DFT results

MnScAgCl$_{6}$ [#149] | revPBE0 | max. atomic spin moment m$_{s}$: 4.648 Bohr magnetons
Sr2Mn2OTe2F2 [I4/mmm], -1.5% uniaxial strain along [110] | PBEsol | max. atomic spin moment m$_{s}$: 3.722 Bohr magnetons | E$_{strained}$ − E$_{unstrained}$: 1.141 meV atom⁻¹ | tension-positive uniaxial stress: -1.293 GPa
MoCl3 [R-3c] | HSE06 (remark: not the ground state; doubtful: two programs disagree under PBEsol) | max. atomic spin moment m$_{s}$: 2.343 Bohr magnetons
SnMnF$_{6}$ [#148] | LDA (remark: not the ground state) | max. atomic spin moment m$_{s}$: 4.829 Bohr magnetons
CrSe2 [Cmcm] | r²SCAN-L | max. atomic spin moment m$_{s}$: 1.917 Bohr magnetons
ScSbNi2O6 [R3], -0.5% biaxial strain in the (11-20) plane | HSE06 (remark: not the ground state) | max. atomic spin moment m$_{s}$: 1.741 Bohr magnetons | E$_{strained}$ − E$_{unstrained}$: 0.547 meV atom⁻¹ | mean in-plane stress (negative in compression): -1.629 GPa [lab value: ScSbNi2O6 (R3): ordered moment 1.87 μB (for Ni, in a helical model with equal moments, at 1.7 K, by neutron diffraction, on a powder)]
MnK$_{2}$Cl$_{4}$Br$_{2}$ [#139], -1.2% (001) biaxial strain | r²SCAN+rVV10 | max. atomic spin moment m$_{s}$: 3.118 Bohr magnetons
NiNa$_{2}$O$_{2}$ [#164] | r2SCAN | max. atomic spin moment m$_{s}$: 1.368 Bohr magnetons
MnLiCsTe$_{2}$ [#119], +1.6% (001) biaxial strain | PBEsol+U (remark: not the ground state) | max. atomic spin moment m$_{s}$: 4.540 Bohr magnetons
InCrAu$_{2}$O$_{4}$ [#12] | PBEsol+U (remark: not the ground state) | max. atomic spin moment m$_{s}$: 2.973 Bohr magnetons
VCsSSe$_{2}$ [#2] | rSCAN | max. atomic spin moment m$_{s}$: 1.117 Bohr magnetons
PtErP [#216] | HSE12 | max. atomic spin moment m$_{s}$: 3.019 Bohr magnetons
ZnAuCe$_{2}$Si$_{2}$ [#187] | HSE06 | max. atomic spin moment m$_{s}$: 1.127 Bohr magnetons
ZnVCaF$_{6}$ [#149] | TASK | max. atomic spin moment m$_{s}$: 2.805 Bohr magnetons
VMoSSe3 [P3m1, no. 156], keeping the NbMoSSe3 lattice | HSE06+D3(BJ) | max. atomic spin moment m$_{s}$: 1.188 Bohr magnetons
Bi$_{2}$CuRuO$_{6}$ [#146] | r2SCAN (remark: not the ground state) | max. atomic spin moment m$_{s}$: 1.425 Bohr magnetons
TiV3Ru4 [Im-3m] | r²SCAN+SOC | max. atomic spin moment m$_{s}$: 0.962 Bohr magnetons | maximum absolute local orbital moment: 0.010 Bohr magnetons
MnVRb$_{2}$F$_{6}$ [#225] | r2SCAN | max. atomic spin moment m$_{s}$: 4.413 Bohr magnetons
NiFBr [#11] | HISS | max. atomic spin moment m$_{s}$: 1.738 Bohr magnetons
Cs2KMoCl6 [Fm-3m] | r2SCAN | max. atomic spin moment m$_{s}$: 2.269 Bohr magnetons
GaMnInF$_{6}$ [#149], +3% (0001) biaxial strain, out-of-plane dimension fixed | PBEsol | max. atomic spin moment m$_{s}$: 4.389 Bohr magnetons | E$_{strained}$ − E$_{unstrained}$: 10.92 meV atom⁻¹ | mean in-plane stress (negative in compression): 3.389 GPa
LiFeZrSnO6 [R3] | r²SCAN0 (remark: not the ground state) | max. atomic spin moment m$_{s}$: 4.310 Bohr magnetons
K2CoF2Br2 [C2/m], +1% biaxial strain in the (001) plane | optB88-vdW (remark: doubtful: the run may have ended in a false, metastable or unconverged electronic or spin state) | max. atomic spin moment m$_{s}$: 2.544 Bohr magnetons
RuLaBa$_{2}$O$_{6}$ [#2] | B3PW91 (remark: not the ground state) | max. atomic spin moment m$_{s}$: 2.146 Bohr magnetons [lab value: ordered moment 1.96 μB (powder, for Ru, neutron diffraction)]
Mn$_{3}$Cd$_{5}$Se$_{4}$Te$_{4}$ [#160] | HSEsol (remark: not the ground state) | max. atomic spin moment m$_{s}$: 4.614 Bohr magnetons
La2FeAlO6 [I4/m], +3% biaxial strain in the (001) plane, other dimensions held | HISS (remark: not the ground state) | max. atomic spin moment m$_{s}$: 4.216 Bohr magnetons | E$_{strained}$ − E$_{unstrained}$: 26.59 meV atom⁻¹ | mean in-plane stress (negative in compression): 11.52 GPa
TiCrSi$_{3}$C$_{5}$ [#156] | WC | max. atomic spin moment m$_{s}$: 2.200 Bohr magnetons
SrMn2F6 [P-31m] | LDA+U | max. atomic spin moment m$_{s}$: 4.662 Bohr magnetons
VSrO$_{2}$ [#166] | r2SCAN (remark: not the ground state) | max. atomic spin moment m$_{s}$: 2.385 Bohr magnetons
SnCu$_{2}$SiO$_{6}$ [#25], in the Cu$_{2}$SnGeO$_{6}$ lattice | HSEsol | max. atomic spin moment m$_{s}$: 0.765 Bohr magnetons
Sr2MnZnO2Se2 [Cm] | HSE06 | max. atomic spin moment m$_{s}$: 4.041 Bohr magnetons
Ni$_{4}$CaO$_{8}$ [#166], +1% (0001) biaxial strain | optB86b-vdW+U | max. atomic spin moment m$_{s}$: 1.783 Bohr magnetons